formula & space group & case & functional & remark & result & measured \\
\hline
CoPt$_2$PdSi$_4$ & Pm & biaxial ε$_∥$ = +2%, (100) plane & GGA-PBE & - & average DOS within approximately ±0.2 eV of the Fermi level 0.325 states/eV per atom; E$_{strain}$ 9.778 meV/atom; average in-plane stress (σ$_{xx}$ + σ$_{yy}$)/2 (tensile > 0) 5.415 GPa & - \\
NiFe & P4/nmm & relaxed from Cmme & GGA-PBE & - & average DOS within approximately ±0.2 eV of the Fermi level 0.891 states/eV per atom; average band velocity magnitude at E$_F$ 3.126 10⁵ m/s; spin polarisation near the Fermi level -45.58 %; maximum atom-resolved spin moment 2.540 μB; ΔE relative to P4/nmm -1.44 meV/atom & NiFe (alloy, Fm-3m): ordered moment 2.6 μB (for Fe, neutron diffuse scattering) \\
HfPdTe$_2$S$_2$ & P2/m & - & r²SCAN & - & average DOS within approximately ±0.2 eV of the Fermi level 0.228 states/eV per atom & - \\
WS3 & Pm-3m & - & PBE+D3(BJ) & - & average DOS within approximately ±0.2 eV of the Fermi level 0.631 states/eV per atom; average band velocity magnitude at E$_F$ 5.262 10⁵ m/s & - \\
vanadium digermanide (VGe$_2$) & I4/mmm & under 3 GPa & GGA-PBEsol & - & average DOS within approximately ±0.2 eV of the Fermi level 0.417 states/eV per atom; average band velocity magnitude at E$_F$ 4.892 10⁵ m/s & - \\
δ1-molybdenum mononitride & - & biaxially strained by -3% in the (10$\bar{1}$0) plane, cell otherwise fixed & GGA-PBE & - & average DOS within approximately ±0.2 eV of the Fermi level 0.507 states/eV per atom; average band velocity magnitude at E$_F$ 6.565 10⁵ m/s; E$_{strain}$ 55.23 meV/atom; average in-plane stress (σ$_{xx}$ + σ$_{yy}$)/2 (tensile > 0) -30.78 GPa & - \\
RuNiAl$_2$ & P4/mmm & - & vdW-DF-cx & - & average DOS within approximately ±0.2 eV of the Fermi level 0.249 states/eV per atom; average band velocity magnitude at E$_F$ 5.929 10⁵ m/s & - \\
MoCoSi & F$\bar{4}$3m & - & DFT-LDA & - & average DOS within approximately ±0.2 eV of the Fermi level 1.552 states/eV per atom; average band velocity magnitude at E$_F$ 1.750 10⁵ m/s; maximum atom-resolved spin moment 0.000 μB & - \\
AuCuSn$_2$ & P$\bar{3}$m1 & uniaxial strain ε = -3% along [1$\bar{1}$00] & GGA-PBEsol & - & average DOS within approximately ±0.2 eV of the Fermi level 0.328 states/eV per atom; E$_{strain}$ 3.045 meV/atom; applied uniaxial stress (σ > 0 for tension) -1.916 GPa & - \\
CdMn3Te4 & P-3m1 & - & r²SCAN & doubtful & average DOS within approximately ±0.2 eV of the Fermi level 0.026 states/eV per atom; spin polarisation near the Fermi level 89.01 % & - \\
Ni$_2$GeSi & P2$_1$/m & biaxial ε$_∥$ = -2.4%, (001) plane & GGA-PBEsol & - & average DOS within approximately ±0.2 eV of the Fermi level 0.311 states/eV per atom; E$_{strain}$ 13.69 meV/atom; average in-plane stress (σ$_{xx}$ + σ$_{yy}$)/2 (tensile > 0) -7.202 GPa & - \\
cubic lanthanum ferrite & Pm$\bar{3}$m & under 5 GPa & PBEsol+U & - & average DOS within approximately ±0.2 eV of the Fermi level 0.090 states/eV per atom; spin polarisation near the Fermi level -1.84 % & - \\
NbMo3N4 & P-6m2 & -1% biaxial strain in the (10-10) plane & r²SCAN & - & average DOS within approximately ±0.2 eV of the Fermi level 0.325 states/eV per atom; E$_{strain}$ 4.998 meV/atom; average in-plane stress (σ$_{xx}$ + σ$_{yy}$)/2 (tensile > 0) -7.741 GPa & - \\
BaCaNb2O6 & P4/mmm & - & GGA-PBEsol & doubtful & average DOS within approximately ±0.2 eV of the Fermi level 0.243 states/eV per atom & - \\
Ru5Rh & P-6m2 & - & DFT-LDA & - & average DOS within approximately ±0.2 eV of the Fermi level 0.877 states/eV per atom & - \\
FeNiBP & Pm & under 8 GPa & DFT-LDA & - & average DOS within approximately ±0.2 eV of the Fermi level 0.544 states/eV per atom & - \\
TiGaSb & Fdd2 & shear strain of +1.5% between the [001] and [010] directions & DFT-LDA & - & average DOS within approximately ±0.2 eV of the Fermi level 0.388 states/eV per atom & - \\
delta-tantalum nitride & Fm$\bar{3}$m & - & GGA-PBE & doubtful & average DOS within approximately ±0.2 eV of the Fermi level 0.381 states/eV per atom & - \\
Cr$_2$O$_3$S$_3$ & Cmm2 & lattice fixed to that of Mo$_2$O$_3$S$_3$ & DFT-LDA & doubtful & average DOS within approximately ±0.2 eV of the Fermi level 0.178 states/eV per atom & - \\
Ti2Hf2VN5 & I4mm & - & GGA-PBEsol & - & average DOS within approximately ±0.2 eV of the Fermi level 0.496 states/eV per atom; spin polarisation near the Fermi level 5.64 %; maximum atom-resolved spin moment 0.264 μB & - \\
CuZnO$_2$ & P3m1 & - & GGA-PBE & - & average DOS within approximately ±0.2 eV of the Fermi level 0.701 states/eV per atom; average band velocity magnitude at E$_F$ 2.039 10⁵ m/s; VRH shear modulus G 31.91 GPa; Hill Young's modulus E$_H$ 88.39 GPa; elastic constant C$_{11}$ 178.7 GPa; elastic constant C$_{12}$ 114.0 GPa & - \\
TiCd & P4/nmm & - & r²SCAN & - & average DOS within approximately ±0.2 eV of the Fermi level 0.574 states/eV per atom; average band velocity magnitude at E$_F$ 3.683 10⁵ m/s & - \\
Fe$_7$Mo & Im$\bar{3}$m & lattice fixed to that of Fe$_7$Co & GGA-PBEsol & - & average DOS within approximately ±0.2 eV of the Fermi level 0.691 states/eV per atom; spin polarisation near the Fermi level 12.04 %; maximum atom-resolved spin moment 2.283 μB & - \\
AgRuOS & R3m & - & GGA-PBE & - & average DOS within approximately ±0.2 eV of the Fermi level 0.500 states/eV per atom; average band velocity magnitude at E$_F$ 2.335 10⁵ m/s; spin polarisation near the Fermi level -73.39 %; maximum atom-resolved spin moment 0.947 μB & - \\